DFT results

When orthorhombic Cd<sub>3</sub>Zn<sub>2</sub>TeSe<sub>4</sub> [#44] is calculated with NEVPT2, the energy of Co²⁺'s ⁴T1(F) band is 0.685 eV and the energy of Co²⁺'s ⁴T1(P) band is 2.26 eV.
When hexagonal Zr<sub>10</sub>Si<sub>3</sub>Sb<sub>3</sub>H [#189] (without spin polarization) is calculated with DFT (r2SCAN), the volume is 20 Å³/atom.
When monoclinic MnFeB(101) [#12] is calculated with DFT (r2SCAN), the surface energy is 2.4 J/m2.
We ran DFT (r2SCAN) on hexagonal Sc<sub>3</sub>CuAl<sub>3</sub>Ge<sub>2</sub>(10-10) [#189] and found that its surface energy is 1.2 J/m2.
When tetragonal spinel zinc orthogermanate is calculated with DFT (r2SCAN), the density is 6.11 g/cm³, the energy above competing phases is -29 meV/atom and the cohesive energy is 4.35 eV/atom. As measured, Zn2GeO4 (R-3) has a density of 4.823 g/cm³.
When rhombohedral Sc<sub>3</sub>SbTe<sub>2</sub> [#166] is calculated with DFT-PBEsol, the density is 5.76 g/cm³, the energy above competing phases is -1 meV/atom and the states at Fermi level is 0.57 per eV per atom.
When hexagonal Sr<sub>2</sub>Pt<sub>7</sub>Al<sub>12</sub> [#174] is calculated with DFT (r2SCAN), the formation energy is -1.0 eV/atom.
We ran DFT (r2SCAN) on LiAlO2 [Pna21] and found that its magnetic moment is 0.0 μB/atom.
We ran DFT (r2SCAN) on Ni3ZnB2 [C2/m, monoclinic] and found that its volume is 9 Å³/atom. Measurements on Ni3ZnB2 (C2/m) find a volume of 9.49 Å³/atom (293 K, diffraction).
When tetragonal ZrZnAl<sub>2</sub>(111) [#123] is calculated with r2SCAN+rVV10, the surface energy is 1.9 J/m2.
We ran the study of doping limits (r2SCAN+rVV10, against HSE06's band edges) on 3R-gallium(II) selenide and found that its n-type doping limit below the conduction-band bottom is -0.07 eV and its p-type doping limit above the valence-band top is -1.37 eV.
We ran DFT (r2SCAN) on Mg at an interstitial site in monoclinic Sc<sub>6</sub>CN<sub>2</sub> [#12] and found that its binding energy of one added Mg atom is -3.98 eV, its voltage for one added Mg atom is -1.99 V, its volume that one added Mg atom takes up is 24.9 Å³ and its change of the cell's net moment with one Mg atom added is 0.00 μB.